compound, space group, case, functional, remark, result, experimental value
NaBrF2, R-3m, at 10 GPa, GLLB-SC, doubtful: the differences between the cells may be largely numerical noise or rounding, harmonic average of the effective mass of holes over crystal directions 0.954 m_e, -
Nb₃BC₃, Imm2, -, r2SCAN, -, D_calc 7.279 g/cm3; ⟨dNN⟩ 1.958 angstrom; lattice parameter a 3.000 angstrom; lattice constant b 3.094 angstrom; c-axis length 16.00 angstrom; mean first-shell distance ⟨R⟩ for the Nb site 2.523 angstrom, -
CsTlRuH₆, F4̄3m, -, TM, -, calculated electronic band gap 0.00 eV, -
α-Ga₂O₃, R3̄c, ε_biax = +1.2% in the (101̄0) plane, MACE-MPA-0 (machine-learned potential), -, strain energy per atom 2.808 meV/atom; half-trace of the in-plane stress tensor (compression negative) 3.716 GPa, -
chloranil (C₆Cl₄O₂), -, at a pressure of 1.5 GPa, HSE06+D3(BJ), -, calculated minimum vertical band gap 2.434 eV; harmonic average of the effective mass of holes over crystal directions 2.262 m_e, -
Au₄In₃Sn₃, P2/c, -, PET-OMat-S (machine-learned potential), -, atomic volume 24.9 Å³ per atom, -
ZrRhPdPt, Pmmm, -, r2SCAN, -, compression modulus 220 GPa, -
Ga₆AlN₃P₄, R3m, -, PET-OMat-S (machine-learned potential), -, polycrystalline shear modulus in the Voigt-Reuss-Hill approximation 55.45 GPa; modulus of elasticity (Hill average) 138.8 GPa; elastic tensor component C11 163.1 GPa; elastic tensor component C12 51.40 GPa; elastic tensor component C13 47.94 GPa; elastic tensor component C33 222.3 GPa, -
L21 FeCo₂Ga, -, -, SevenNet-0 (machine-learned potential), -, polycrystalline longitudinal sound velocity 5.346 km/s; transverse sound velocity vt of the polycrystalline aggregate 2.542 km/s; elastic Debye temperature θD 374.9 K, -
Nb₅Se₄, I4/m, [001]–[100] shear strain: +2.25%, r²SCAN+SOC, -, DOS near EF (about ±0.2 eV) 0.516 states/eV per atom, -
Nb₂HfTaC₂N₂, C2/m, -, SevenNet-0 (machine-learned potential), without LO-TO splitting, highest optical phonon frequency at Γ 599 cm-1, -
Ta₆ZrRu, I4/mmm, -, PET-MAD-S 1.6 (machine-learned potential), -, lowest ω_opt(Γ) (< 0 if imaginary) 88.65 cm-1, -
In4GaPSb4, R3m, -, vdW-DF-cx, -, DOS near EF (about ±0.2 eV) 0.094 states/eV per atom, -
MoAu₅, P2/m, ε_biax = -1.6% in the (001) plane, HSE06, -, net magnetization 0.00 Bohr magnetons per atom, -
O, P4₂/mnm, at a pressure of 4 GPa, SOGGA, -, net magnetization 1.00 Bohr magnetons per atom, -
CoCuO4, I41md, at 16 GPa, HSE06, -, DOS near EF (about ±0.4 eV) 0.072 states/eV per atom; spin polarization near the Fermi level 67.94 %; maximum local spin moment 0.887 μ_B, -
YNbNi₂Sn₂, R3m, -, r2SCAN, -, formation enthalpy -0.57 eV per atom, -
Y₂CoPtGa₄Al₈, I4/mmm, -, SevenNet-l3i5 (machine-learned potential), without LO-TO splitting, highest optical phonon frequency at Γ 358 cm-1, -
Mg5Zn, Pmma, -, MACE-MPA-0 (machine-learned potential), -, atomic volume 21.4 Å³ per atom, -
ZrSiO4, I41/amd, -, HSE06, -, lattice parameter a 6.616 angstrom; c-axis length 5.973 angstrom; D_calc 4.657 g/cm3; ⟨dNN⟩ 1.708 angstrom; distance from oxygen to the closest atom in its first coordination shell 1.623 angstrom; longest O–X distance (X = first-shell neighbor) 1.623 angstrom, "a = 6.6, c = 5.98 Å (zircon), density 4.65 g/cm³ (zircon, specific gravity)"
8H-ZnS, P63mc, -1.2% biaxial strain in the (11-20) plane, r2SCAN, -, atomic volume 19.3 Å³ per atom, "unstrained ZnS (8-layer polytype, P63mc): volume 19.71 Å³/atom (diffraction)"
CoAuCuBi₃, P3̄m1, -, r2SCAN, -, DOS near EF (about ±0.4 eV) 0.602 states/eV per atom, -
Ag3LaZr2, P4/mmm, -, BEEF-vdW, without LO-TO splitting, highest optical phonon frequency at Γ 149 cm-1, -
Pb₃Cd₂S₅, I4/mmm, ε_biax = -1.5% in the (100) plane, r²SCAN+rVV10, -, harmonic average of the effective mass of holes over crystal directions 0.241 m_e; strain energy per atom 4.061 meV/atom; half-trace of the in-plane stress tensor (compression negative) -1.842 GPa, -